Q: What does SevenNet-0 (machine-learned potential) give for V3NbPt4 (space group I4/mmm, tetragonal)?
A: The C44 is 98.20 GPa, the ν_VRH is 0.417, the longitudinal acoustic velocity (polycrystalline average) is 4.675 km/s, the polycrystalline transverse sound velocity is 1.764 km/s and the Debye temperature from elastic constants is 241.1 K.

Q: What does PBEsol give for Al5AsSb4 (space group R3m, rhombohedral) ((0001) plane strained biaxially by -0.8%)?
A: The lowest optical phonon frequency at Γ (imaginary shown as negative) is 36.91 cm-1, the average lattice thermal conductivity at 300 K is 25.04 W/mK, the κ_L perpendicular to c at 300 K is 26.64 W/mK and the orientation-averaged phonon thermal conductivity at 300 K for isotopically pure material is 25.42 W/mK.

Task: estimate the PBEsol result for Sc2SeS (space group R3m, rhombohedral).
Answer: Debye temperature from elastic constants 466.7 K

Q: What does r2SCAN give for Nb3TaC4 (space group Pm-3m, cubic)?
A: The enthalpy of formation is -0.70 eV/atom.

Task: estimate the PBEsol result for Na2KRbSe2 (space group P4mm, tetragonal) (remark: without LO-TO splitting).
Answer: highest Γ-point phonon frequency 202 cm-1

Task: estimate the AM05 result for Zn2RuZr (space group P4/mmm, tetragonal) (same cell size and shape as ZrRuAu2).
Answer: density of states N(E) averaged over approximately E_F ± 0.2 eV 0.670 states/eV per atom

Q: What does MACE-MPA-0 (machine-learned potential) give for Ca4Sc6O13 (space group I-43m)?
A: The enthalpy of formation is -3.31 eV/atom.

Task: estimate the r2SCAN result for pyrite-type PtSb2 (space group Pa-3, cubic) ((001) plane strained biaxially by -1.5%).
Answer: volume 22.4 Å3/atom
In experiments on unstrained PtSb2 (Pa-3), the volume is 22.28 Å³/atom (diffraction).

Q: What does SCAN give for GaY2Lu3N6 (space group P-6m2, hexagonal)?
A: The directionally averaged hole effective mass (harmonic mean) is 0.324 m_0.

Q: What does r²SCAN+D3(BJ) give for Sb3AsS2Se4 (space group Cm, monoclinic)?
A: The mean Sb–neighbor distance (6 nearest neighbors) is 2.825 angstrom and the mean As–neighbor distance (6 nearest neighbors) is 2.772 angstrom.

Task: estimate the LDA result for SrLiAs (space group P4/nmm, tetragonal).
Answer: bulk modulus 48 GPa

Q: What does r2SCAN give for rocksalt ZnO (space group Fm-3m, cubic) (+0.5% uniaxial deformation along [001]) (remark: without LO-TO splitting)?
A: The highest Γ-point phonon frequency is 247 cm-1.
Experiment gives ZnO (P63mc) a highest zone-centre phonon of 552 cm⁻¹ (the silent B1 mode, at 10 K, by inelastic neutron scattering, on a single crystal).

Task: estimate the r2SCAN result for Mg2Zn5Se7 (space group R3m).
Answer: lowest optical phonon frequency at Γ (imaginary shown as negative) 26.46 cm-1, average lattice thermal conductivity at 300 K 11.37 W/mK, κ_L perpendicular to c at 300 K 12.72 W/mK, κ_ph ∥ c at 300 K 8.665 W/mK and orientation-averaged phonon thermal conductivity at 300 K for isotopically pure material 12.02 W/mK

Q: What does rMS-RPBEl give for LiScPtSn (space group F-43m)?
A: The directionally averaged hole effective mass (harmonic mean) is 0.318 m_0.

Q: What does r²SCAN+SOC give for kesterite-type SnZnCu2S4?
A: The theoretical energy gap is 0.47 eV.

Q: What does HSE06 give for ZnHg3MgTe5 (space group R3m, rhombohedral)?
A: The theoretical minimum vertical band gap is 0.570 eV.

Task: estimate the PBEsol result for CuSiAsSe (space group R3m).
Answer: enthalpy of formation -0.16 eV/atom

Q: What does LDA give for NiYSi (space group P63/mmc, hexagonal) (remark: doubtful: it includes the strain energy of another functional's geometry)?
A: The enthalpy of formation is -0.84 eV/atom.

Q: What does LDA give for Be4Te3O (space group P-43m, cubic)?
A: The enthalpy of formation is -0.66 eV/atom.

Q: What does HSE06 give for Au3RbSi (space group R3m, rhombohedral) (+1.5% equibiaxial strain in (11-20), other strain components zero) (remark: without LO-TO splitting)?
A: The highest Γ-point phonon frequency is 288 cm-1.

Q: What does rVV10 give for HfZr2Co6Sn3 (space group Immm)?
A: The magnetic moment is 0.51 μB per atom.

Task: estimate the PBEsol+DMFT result for AgAlMo5Ti (space group Pmm2, orthorhombic).
Answer: theoretical energy gap 0.00 eV

Task: estimate the B1WC result for HfCdO3 (space group R-3, rhombohedral).
Answer: theoretical energy gap 4.37 eV

Q: What does PET-OMat-S (machine-learned potential) give for Hf2TaC3 (space group P-3m1) (remark: without LO-TO splitting)?
A: The highest Γ-point phonon frequency is 650 cm-1.